According to r2SCAN, the (100) titanium oxide sulfate surface (Pnma) has an ionization potential of 8.8 eV.

At the HSE06, as a correction to r²SCAN+rVV10 level, the (0001) alpha-trigermanium tetranitride surface (remark: about 0.3 eV less on a face of like energy) shows an ionisation energy by HSE06 at the most stable face of 7.51 eV and an electron affinity by HSE06 of 3.65 eV.

According to r²SCANh, Ba16 Hf1 O32 Sn7 (C2/m) has a theoretical band gap with spin-orbit coupling of 4.52 eV, a density of 6.75 g/cm³ and an energy above competing phases of -1 meV/atom.

According to r2SCAN, LiCa2NiN2 (Pmmm) has a theoretical band gap of 0.3 eV.

According to HSE06, Ba4 P4 Ti1 (P-43n) has a theoretical band gap of 1.7 eV.

According to r2SCAN, Pd2 Sb1 Tb5 (I4/mcm) has a formation energy of -0.9 eV/atom.

Experiment gives Y2GeO5 (C2/c) a volume of 14.09 Å³/atom (300 K, diffraction). At the r2SCAN level, yttrium oxyorthogermanate (C2/c) shows a volume of 14 Å³/atom.

According to r²SCAN+rVV10, Sr2NbMoO6 (C2/m) has a largest atomic moment of 1.35 μB, a magnetisation of 0.00 T and a lead of parallel spins over the best other order of -167 meV per magnetic atom.

According to r²SCAN+rVV10, TiTa3O6 (R-3) has a bulk modulus of 176 GPa.

At the r2SCAN level, the (011) La3 Pt4 Zn4 surface (Immm) shows a work function of 2.9 eV.

According to r2SCAN, the (012) magnesium metaniobate surface (P2_1/c) has a surface energy of 0.9 J/m2.

According to PBEsol, Al1 Co2 Pr2 (Immm) has a shear modulus of 24 GPa and a Young's modulus of 66 GPa.

According to r²SCAN+rVV10, Cu2 Hg1 Se4 Si1 (I-42m) has a theoretical least direct gap of 0.24 eV.

At the r2SCAN level, Rh1 Sr2 (Fm-3m) shows a volume of 32 Å³/atom.

According to r²SCAN+rVV10, ordered MgTe0.75S0.25 (Pmm2) has a magnetic moment of 0.0 μB/atom.

In the lab, ZrS3 (P21/m) shows an optical gap of 2.17 eV (monoclinic, single crystal, optical transmission). At the DD-r²SCANH with spin-orbit coupling level, zirconium trisulphide (P2_1/m) shows a theoretical band gap of 2.3 eV.